First-principles data

When Bi4GeTe7 (space group P-3m1) is calculated with r²SCAN+rVV10, corrected for spin-orbit coupling, the theoretical band gap is 0.00 eV. Experimentally, it has a band gap of 0.17 eV (layered, alternating Bi2Te3 quintuple and GeBi2Te4 septuple layers, PbBi4Te7 type, single crystal, 23 K, ARPES).